Calculated properties

Compound & Space group & System & Method & Result & experimental value \\
\hline
Nb2Ta2HfN5 & R-3m & - & PET-OMat-S (machine-learned potential) & elastic constant C44 152.0 GPa & - \\
simple cubic arsenic & - & - & DFT (PBE) & elastic constant C44 24.45 GPa & - \\
LaAgSb2 & P4/nmm & - & DFT (PBEsol) & elastic constant C44 38.56 GPa; Poisson's ratio (Hill average) 0.285; longitudinal speed of sound in a polycrystal 3.842 km/s; transverse speed of sound in a polycrystal 2.107 km/s; elastic Debye temperature 237.6 K & Debye temperature 260 K (layered tetragonal Sb-square-net structure, single crystal, calorimetric, relaxation calorimetry) \\
Zn3Hg3SeTe5 & P3m1 & - & Stillinger-Weber (force field) & elastic constant C44 15.83 GPa; Poisson's ratio (Hill average) 0.341; longitudinal speed of sound in a polycrystal 3.200 km/s; transverse speed of sound in a polycrystal 1.573 km/s; elastic Debye temperature 169.6 K & - \\
SnNaSb & P4/nmm & - & DFT (PBE) & elastic constant C44 1.42 GPa; Poisson's ratio (Hill average) 0.448 & - \\
Nb2TiCN2 & P-3m1 & - & MACE-MPA-0 (machine-learned potential) & elastic constant C44 172.3 GPa; Poisson's ratio (Hill average) 0.301; longitudinal speed of sound in a polycrystal 8.182 km/s; transverse speed of sound in a polycrystal 4.368 km/s; elastic Debye temperature 661.3 K & - \\
fluorite-type PtSn2 & Fm-3m & - & DFT (PBE) & elastic constant C44 21.10 GPa & - \\
InBNAs & P3m1 & - & DFT (PBE) & elastic constant C44 40.16 GPa; Poisson's ratio (Hill average) 0.260; longitudinal speed of sound in a polycrystal 5.748 km/s; transverse speed of sound in a polycrystal 3.274 km/s; elastic Debye temperature 436.2 K & - \\
In2GaAlSb4 & P-4m2 & - & SevenNet-l3i5 (machine-learned potential) & elastic constant C44 17.41 GPa; Poisson's ratio (Hill average) 0.318; Vickers hardness (empirical estimate) 2.232 GPa; longitudinal speed of sound in a polycrystal 3.299 km/s; transverse speed of sound in a polycrystal 1.704 km/s; elastic Debye temperature 176.8 K & - \\
AlRu2Mo & Fm-3m & using the NbRu2Al cell parameters & DFT (PBE) & elastic constant C44 94.60 GPa; Poisson's ratio (Hill average) 0.346; longitudinal speed of sound in a polycrystal 5.765 km/s; transverse speed of sound in a polycrystal 2.797 km/s; elastic Debye temperature 381.4 K & - \\
VWHfC3 & P3m1 & - & PET-OMat-S (machine-learned potential) & elastic constant C44 209.6 GPa; Poisson's ratio (Hill average) 0.239; longitudinal speed of sound in a polycrystal 6.715 km/s; transverse speed of sound in a polycrystal 3.932 km/s; elastic Debye temperature 590.1 K & - \\
antifluorite lithium sulfide & - & - & PBE+D3(BJ) & elastic constant C44 38.94 GPa; Poisson's ratio (Hill average) 0.188; longitudinal speed of sound in a polycrystal 7.372 km/s; transverse speed of sound in a polycrystal 4.569 km/s; elastic Debye temperature 616.9 K & - \\